Computed values

Formula & Space group & Case & Functional & Remark & Result & measured \\
\hline
Ti$_{5}$GeSi$_{2}$ & Ama2, orthorhombic & point defect $\mathrm{Si_{i}}^{0}$, cell size N$_{atoms}$ = 32 & MGGAC & - & density of states within about 0.4 eV of the Fermi level 0.609 states/eV per atom & - \\
ordered AlP$_{0.5}$As$_{0.5}$ & R3, rhombohedral & point defect $\mathrm{Zn_{Al}}$ (site 3 of 4), substituted fraction x = 1/16 & DFT (LDA) & doubtful: it includes the strain energy of another functional's geometry & substitution energy 0.97 eV & - \\
Sr$_{2}$N$_{2}$I & P$\bar{1}$, triclinic & point defect $\mathrm{La_{Sr}}$, substituted fraction x = 1/12 & DFT-HSE06 & - & density of states within about 0.4 eV of the Fermi level 0.161 states/eV per atom & - \\
Ga$_{2}$GeO$_{5}$ & Pnnm, orthorhombic & point defect $\mathrm{Ta_{Ge}}$, substituted fraction x = 1/4 & DFT-HSE06 & - & computed widest gap near the Fermi level 4.115 eV; computed gap between filled and empty levels 0.000 eV & - \\
HfPd$_{8}$Al$_{2}$ & Immm, orthorhombic & (001) surface plane, slab thickness = 12.2 Å & DFT-HSE06 & - & computed band gap 0.00 eV & - \\
MgHfN$_{2}$ & Fdd2, orthorhombic & - & DFT-r2SCAN & - & onset of strong absorption (10 per μm) 4.010 eV; reflectance at 589 nm 17.58 %; refractive index at 589 nm 2.444; extinction coefficient at 589 nm 0.000; refractive index at 193 nm 2.838; extinction coefficient at 193 nm 1.570 & - \\
TaW$_{2}$S$_{4}$Te$_{2}$ & Cm, monoclinic & - & rev-vdW-DF2 & - & energy of formation -0.71 eV/atom & - \\
Ti$_{3}$Sb & Pm$\bar{3}$m, cubic & (111) surface plane, slab thickness = 7.1 Å & DFT-r2SCAN & - & surface energy 1.45 J/m2 & - \\
Mg$_{14}$InBi & P$\bar{6}$m2, hexagonal & point defect $\mathrm{Ag_{Mg}}$ (next to 1 Bi, 1 In and 10 Mg), substituted fraction x = 1/42 & AM05 & doubtful: it includes the strain energy of another functional's geometry & substitution energy -0.19 eV & - \\
ZrAuGe2 & P4/mmm & neutral Zr vacancy, 32-atom cell & DFT-r2SCAN & - & density of states within about 0.4 eV of the Fermi level 0.463 states/eV per atom & - \\
BiInTeS$_{2}$ & Pm, monoclinic & - & rVV10 & - & mean distance from S to its 3 nearest neighbours 2.740 Å; mean distance from Te to its 3 nearest neighbours 3.063 Å & - \\
Co2Pt2Cu5 & Imm2 & - & vdW-DF-C09 & - & net moment 0.44 μB/atom & - \\
ScPtGaAl & Cmc2$_{1}$, orthorhombic & - & MACE-MPA-0 (machine-learned potential) & - & lowest optical phonon at the zone centre (negative if imaginary) 80.80 cm⁻¹ & - \\
Sc$_{2}$SnO$_{2}$ & I4/mmm, tetragonal & - & DFT-r2SCAN & - & bulk modulus 80 GPa & - \\
WMoGe2Si2 & P4/mmm & (110) surface, 4.6 Å film & DFT-PBEsol & - & work function 4.52 eV & - \\
TeO$_{2}$ & Fdd2, orthorhombic & (010) surface plane, slab thickness = 13.2 Å & DFT-HSE06 & - & ionization energy 6.76 eV & - \\
Ta$_{2}$Mn & I4/mmm, tetragonal & (001) surface plane, slab thickness = 9.7 Å & DFT-HSE06 & - & density of states within about 0.2 eV of the Fermi level 0.630 states/eV per atom & - \\
Fr$_{2}$KCdF$_{6}$ & I4/m, tetragonal & point defect $\mathrm{Br_{F}}$ (site 1 of 2), substituted fraction x = 1/18 & DFT-PBEsol & - & substitution energy 2.14 eV & - \\
AuSn$_{2}$Sb & R$\bar{3}$m, rhombohedral & (11$\bar{2}$0) surface plane, slab thickness = 4.2 Å & r2SCAN+SOC & - & work function 4.64 eV & - \\
RhTeS2 & R-3m & (10-10) surface, 10.2 Å film & DFT-PBEsol & - & work function 4.99 eV & - \\
SrGe$_{2}$ & Pnma, orthorhombic & point defect $\mathrm{V_{Ge}}^{0}$ (site 2 of 3), supercell size: 24 atoms, chemical potential limit: Ge-rich & DFT-HSE06 & - & defect formation energy 1.16 eV & - \\
CsCaMnCl6 & C2 & Se substituting for Cl (site 1 of 3), 1 in 18 & GW (G0W0@r2SCAN) & - & computed gap between filled and empty levels 1.711 eV & - \\
ordered Cs$_{0.5}$Rb$_{0.5}$HCl$_{2}$ & I422, tetragonal & - & DFT-r2SCAN & - & bulk modulus 14 GPa & - \\
PuSb & Fm-3m & - & mTASK & - & computed band gap 0.00 eV & - \\
Y$_{4}$Ru$_{3}$Ni & I4/mmm, tetragonal & (100) surface plane, slab thickness = 11.9 Å & PET-OMat-S (machine-learned potential) & - & surface energy 1.37 J/m2 & - \\
Fe$_{3}$Ni$_{5}$ & Cmmm, orthorhombic & - & DFT-r2SCAN & - & density 8.688 g/cm³; mean distance to the nearest neighbour 2.483 Å; lattice constant a 7.067 Å; lattice constant b 7.108 Å; lattice constant c 3.508 Å; mean distance from Fe to its 12 nearest neighbours 2.500 Å & - \\
A15 Nb$_{3}$Pt & Pm$\bar{3}$n, cubic & point defect $\mathrm{Hf_{Pt}}$, substituted fraction x = 1/8 & DFT (LDA) & - & density of states within about 0.4 eV of the Fermi level 1.041 states/eV per atom & - \\
AA-stacked graphite (C) & - & two-dimensional structure, 4L & DFT-PBEsol & doubtful & work function 4.32 eV & C (graphene, P63/mmc): work function 4.34 eV (monolayer, film) \\
NiO$_{2}$ & R$\bar{3}$m, rhombohedral & two-dimensional structure, 3L & LAK & - & mean electron mass 0.83 m_e & - \\
CaNi$_{4}$Ga$_{8}$ & C2/m, monoclinic & point defect $\mathrm{Zn_{Ni}}$, substituted fraction x = 1/8 & DFT-HSE06 & - & density of states within about 0.4 eV of the Fermi level 0.256 states/eV per atom & - \\
Mg$_{3}$ScNi$_{4}$ & P4/mmm, tetragonal & (110) surface plane, slab thickness = 10.9 Å & DFT-HSE06 & - & work function 3.99 eV & - \\
Ti$_{2}$Au$_{2}$C & R$\bar{3}$m, rhombohedral & (11$\bar{2}$0) surface plane, slab thickness = 10.6 Å & HISS & - & density of states within about 0.2 eV of the Fermi level 0.477 states/eV per atom & - \\